At the PET-MAD-S 1.6 (machine-learned potential) level, PbSnSSe (space group #166) (-2% (0001) biaxial strain) (remark: without LO-TO splitting) shows an ω_max(Γ) of 226 cm⁻¹.

At the HSE06 level, chalcopyrite CuAlTe2 (-0.8% (001) biaxial strain) shows a lattice parameter a of 6.021 Å, a unit cell dimension c of 12.12 Å, a mass per unit volume of 5.227 g/cm3, an average nearest-neighbor distance ⟨dNN⟩ of 2.605 Å, a minimum first-shell distance around Al of 2.628 Å and a distance from Al to its farthest first-shell neighbor of 2.628 Å. When unstrained CuAlTe2 (chalcopyrite, I-42d) is measured, a = 5.976, c = 11.8 Å (298 K) and the density is 5.5 g/cm³.

According to r2SCAN, Cd2Mg3STe4 (space group #160) has a volume of 32.3 Å^3/atom.

According to r2SCAN, Sr2PdGa3 (space group #187) has a ρλ along the c-axis of 28.06 10⁻¹⁶ Ω m².

At the SG4 level, Ca4AgZn (space group #123) shows a volume of 29.7 Å^3/atom.

At the HSE06 level, AuZnAl4 (space group I41/amd) (remark: doubtful: it includes the strain energy of another functional's geometry) shows a formation energy per atom of -0.20 eV atom⁻¹.

According to HSE06, Ta8AlGaGe2 (space group #89) (+2.4% equibiaxial strain in (001), other strain components zero) has a near-Fermi-level density of states (DOS, window half-width ≈ 0.4 eV) of 0.449 states/eV per atom, a ΔE vs. the undeformed cell of 28.87 meV/atom and a direction-averaged in-plane stress σip (positive for tension) of 10.84 GPa.

At the LDA level, layered hexagonal MgMoN2 shows a theoretical direct gap Eg,dir of 1.579 eV.

At the PBEsol level, Sr2PtAl (space group #160) (ε_[11-20] = +1%, uniaxial) shows a lowest ω_opt(Γ) (< 0 if imaginary) of 69.97 cm⁻¹.

According to r2SCAN+D3(BJ), S (space group #20) has a volume of 25.0 Å^3/atom. Experiment gives S (Fddd) a volume of 25.32 Å³/atom (diffraction).

According to PBEsol, hexagonal delafossite ScCuO2 (ε_[0001] = +1%, uniaxial) (remark: without LO-TO splitting) has an ω_max(Γ) of 724 cm⁻¹.

According to LDA, Ti4ZrN4 (space group I4/m) has a theoretical band gap of 0.00 eV.

At the r2SCAN level, Zr2PdIrCu2In2 (space group #115) shows a mass per unit volume of 10.21 g/cm3, an average nearest-neighbor distance ⟨dNN⟩ of 2.782 Å, a lattice parameter a of 4.578 Å, a unit cell dimension c of 6.505 Å and an average nearest-neighbor distance at the 8-coordinate Ir site of 2.801 Å.

According to HSE06, TaMoGe2Si2 (space group #12) has a theoretical band gap of 0.00 eV.

At the PBEsol level, YBS3 (space group #12) (+2.25% (001) biaxial strain) (remark: without LO-TO splitting) shows an ω_max(Γ) of 671 cm⁻¹.

According to HSE06+BSE, AlB7N8 (space group P3m1) (-0.5% biaxial strain in the (0001) plane) has a ground-state direct-exciton binding energy of 0.837 eV, a lowest optically allowed excitonic transition energy of 5.157 eV and a n_BSE(589 nm) of 2.152.